| Crystal | Symmetry | System | experiment | Functional | Remark | Result |
|---|---|---|---|---|---|---|
| In3Al3N5P | P3m1, No. 156 | - | - | r2SCAN | - | lattice constant a 3.381 Å; lattice constant c 17.16 Å; density 5.145 g/cm³; mean distance to the nearest neighbour 2.008 Å; shortest distance from P to its first shell of neighbours 2.422 Å; longest distance from P to its first shell of neighbours 2.554 Å |
| NaBiH6 | R-3, No. 148 | - | - | PBE | doubtful | lattice constant a 5.081 Å |
| HfTe2 | P-3m1 | - | a = 3.951, c = 6.658 Å | PBE+D3(BJ) | - | lattice constant a 3.879 Å; lattice constant c 6.537 Å; density 8.453 g/cm³; mean distance to the nearest neighbour 2.869 Å |
| BeV2In2 | Cmce, No. 64 | - | - | PBE | - | lattice constant a 5.433 Å; lattice constant b 18.20 Å; lattice constant c 6.806 Å |
| ordered Ba0.5Ca0.5Mg2As2 | P2/m, No. 10 | biaxial ε∥ = -0.8%, (001) plane | - | PBEsol | - | lattice constant a 7.319 Å; lattice constant b 4.369 Å; lattice constant c 7.666 Å; density 3.890 g/cm³; mean distance to the nearest neighbour 2.748 Å; shortest distance from Ba to its first shell of neighbours 3.205 Å |
| ZrMoO5 | Pm, No. 6 | biaxial ε∥ = +2%, (010) plane | - | PBEsol | - | lattice constant a 4.000 Å; lattice constant b 3.748 Å; lattice constant c 6.606 Å; density 4.519 g/cm³; mean distance to the nearest neighbour 1.884 Å; shortest distance from O to its first shell of neighbours 1.769 Å |
| chalcopyrite CuBS2 | - | - | a = 5.044, c = 8.947 Å (powder X-ray diffraction) | PBE | - | lattice constant a 5.020 Å; lattice constant c 9.070 Å; density 4.024 g/cm³; mean distance to the nearest neighbour 2.036 Å |
| PdNi | R-3m, No. 166 | - | - | PBEsol | - | lattice constant a 2.656 Å; lattice constant c 12.52 Å; density 10.76 g/cm³; mean distance to the nearest neighbour 2.589 Å; shortest distance from Pd to its first shell of neighbours 2.589 Å; longest distance from Pd to its first shell of neighbours 2.656 Å |
| Ti2CSn MAX phase | P63/mmc | -0.8% biaxial strain in the (0001) plane | unstrained Ti2CSn (211 MAX phase, P63/mmc): a = 3.163, c = 13.679 Å; unstrained Ti2CSn (P63/mmc): density = 6.4 g/cm³ (theoretical density from lattice parameters) | PBEsol | - | lattice constant a 3.114 Å; lattice constant c 13.70 Å; density 6.537 g/cm³; mean distance to the nearest neighbour 2.318 Å; shortest distance from Ti to its first shell of neighbours 2.115 Å; longest distance from Ti to its first shell of neighbours 2.115 Å |
| AuGaSSe | Cm, No. 8 | biaxial ε∥ = +0.5%, (001) plane | - | r2SCAN+D3(BJ) | - | lattice constant a 10.22 Å; lattice constant b 4.365 Å; lattice constant c 4.027 Å; density 7.013 g/cm³; mean distance to the nearest neighbour 2.388 Å; shortest distance from Ga to its first shell of neighbours 2.332 Å |
| ScVPSb | P63mc, No. 186 | 15 GPa | - | PBE | - | lattice constant a 3.486 Å; lattice constant c 12.67 Å; density 6.195 g/cm³; mean distance to the nearest neighbour 2.436 Å; shortest distance from P to its first shell of neighbours 2.306 Å; longest distance from P to its first shell of neighbours 2.466 Å |
| Cu2NiSn | Amm2, No. 38 | biaxial ε∥ = +2%, (001) plane | - | PBEsol | - | lattice constant a 4.338 Å; lattice constant b 5.539 Å; lattice constant c 9.023 Å; density 9.330 g/cm³; mean distance to the nearest neighbour 2.557 Å; shortest distance from Sn to its first shell of neighbours 2.641 Å |
| In6P5As | C222, No. 21 | biaxial ε∥ = +2.4%, (001) plane | - | r2SCAN | - | lattice constant a 6.082 Å; lattice constant b 18.23 Å; lattice constant c 5.781 Å; density 4.758 g/cm³; mean distance to the nearest neighbour 2.584 Å; shortest distance from In to its first shell of neighbours 2.577 Å |
| Si4C | Cm, No. 8 | - | - | r2SCAN | - | lattice constant a 6.111 Å; lattice constant b 3.528 Å; lattice constant c 14.90 Å; density 2.595 g/cm³; mean distance to the nearest neighbour 2.093 Å; β of the conventional cell 97.85 ° |
| ordered W0.5Mo0.5Se2 | P-6m2, No. 187 | biaxial ε∥ = +0.75%, (0001) plane | - | PBE+D3(BJ) | - | lattice constant a 3.301 Å; lattice constant c 12.70 Å; density 8.251 g/cm³; mean distance to the nearest neighbour 2.534 Å; shortest distance from W to its first shell of neighbours 2.538 Å; longest distance from W to its first shell of neighbours 2.538 Å |
| YFe6Ga2Ge4 | Cmcm, No. 63 | - | - | PBE | - | lattice constant a 8.210 Å; lattice constant b 17.49 Å; lattice constant c 5.078 Å |
| AgAlO2 | R-3m | - | a = 2.887, c = 18.316 Å (3-layer polytype, powder XRD) | PBEsol | - | lattice constant a 2.859 Å; lattice constant c 17.59 Å; density 6.676 g/cm³; mean distance to the nearest neighbour 2.079 Å |
| HfZrCN | R3m | - | - | PBE | - | lattice constant a 3.269 Å; lattice constant c 16.05 Å; density 9.923 g/cm³; mean distance to the nearest neighbour 2.300 Å; shortest distance from Hf to its first shell of neighbours 2.289 Å; longest distance from Hf to its first shell of neighbours 2.305 Å |
| MgFeF4 | Cmmm, No. 65 | -1.5% uniaxial strain parallel to [001] | - | PBEsol | - | lattice constant a 6.718 Å; lattice constant b 6.884 Å; lattice constant c 2.980 Å; density 3.762 g/cm³; mean distance to the nearest neighbour 1.996 Å; shortest distance from Fe to its first shell of neighbours 2.046 Å |
| LaYAl2O6 | R32, No. 155 | +0.5% uniaxial strain parallel to [0001] | - | PBE | - | lattice constant a 5.366 Å; lattice constant c 13.08 Å; density 5.769 g/cm³; mean distance to the nearest neighbour 2.007 Å; shortest distance from Al to its first shell of neighbours 1.912 Å; longest distance from Al to its first shell of neighbours 1.937 Å |
| K5Cl4I | R-3m | at 4 GPa | - | PBEsol | - | lattice constant a 4.294 Å; lattice constant c 52.51 Å; density 2.759 g/cm³; mean distance to the nearest neighbour 3.010 Å; shortest distance from K to its first shell of neighbours 2.981 Å; longest distance from K to its first shell of neighbours 3.263 Å |
| ordered Hf0.25Zr0.25Ti0.5O2 | C222, No. 21 | +1.5% uniaxial strain parallel to [010] | - | r2SCAN | - | lattice constant a 5.481 Å; lattice constant b 10.27 Å; lattice constant c 5.481 Å; density 5.314 g/cm³; mean distance to the nearest neighbour 1.988 Å; shortest distance from Hf to its first shell of neighbours 2.013 Å |
| CaMnGa3 | P4/mmm, No. 123 | - | - | PBE | - | lattice constant a 6.532 Å; lattice constant c 6.608 Å |
| Y2CH2 | I-4m2, No. 119 | - | - | r2SCAN | - | lattice constant a 4.155 Å; lattice constant c 12.55 Å; density 2.940 g/cm³; mean distance to the nearest neighbour 2.207 Å |
| B5N2As3 | Imm2, No. 44 | 16 GPa | - | PBE | - | lattice constant a 3.002 Å; lattice constant b 14.94 Å; lattice constant c 4.282 Å; density 5.307 g/cm³; mean distance to the nearest neighbour 1.717 Å; shortest distance from B to its first shell of neighbours 1.549 Å |
| alpha-silicon nitride | - | +1.6% uniaxial strain parallel to [11-20] | unstrained Si3N4 (trigonal, P31c): a = 7.766, c = 5.615 Å; unstrained Si3N4 (α, P31c): density = 3.18 g/cm³ (ceramic, sintered) | PBE | - | lattice constant a 7.838 Å; lattice constant c 5.661 Å; density 3.063 g/cm³; mean distance to the nearest neighbour 1.748 Å; shortest distance from N to its first shell of neighbours 1.739 Å; longest distance from N to its first shell of neighbours 1.771 Å |
| Co4NiSi10 | R-3m | -1.5% biaxial strain in the (10-10) plane | - | PBE | - | lattice constant a 3.818 Å; lattice constant c 45.84 Å; density 5.026 g/cm³; mean distance to the nearest neighbour 2.287 Å; shortest distance from Si to its first shell of neighbours 2.260 Å; longest distance from Si to its first shell of neighbours 2.708 Å |
| Er2Mn2O7 | Fd-3m | - | a = 9.87 Å (powder, X-ray diffraction) | PBE+U | - | lattice constant a 9.967 Å |
| MgCo6Si4Ge2 | P3m1, No. 156 | biaxial ε∥ = -1%, (0001) plane | - | PBEsol | - | lattice constant a 4.847 Å; lattice constant c 7.497 Å; density 6.918 g/cm³; mean distance to the nearest neighbour 2.351 Å; shortest distance from Ge to its first shell of neighbours 2.364 Å; longest distance from Ge to its first shell of neighbours 2.546 Å |
| ordered Ga0.75Al0.25P0.5As0.5 | Cm, No. 8 | +1.5% uniaxial strain parallel to [001] | - | PBE | - | lattice constant a 13.14 Å; lattice constant b 3.961 Å; lattice constant c 6.989 Å; density 4.151 g/cm³; mean distance to the nearest neighbour 2.418 Å; shortest distance from Al to its first shell of neighbours 2.389 Å |
| ordered KTa0.5Nb0.5O3 | P4/mmm, No. 123 | - | - | PBEsol | - | lattice constant a 3.988 Å; lattice constant c 7.977 Å; density 5.864 g/cm³; mean distance to the nearest neighbour 2.157 Å; shortest distance from Ta to its first shell of neighbours 1.994 Å; longest distance from Ta to its first shell of neighbours 1.997 Å |
| Ag6MnV2F18 | P-1, No. 2 | - | - | PBE+U | - | lattice constant a 4.985 Å; lattice constant b 9.842 Å; lattice constant c 10.03 Å |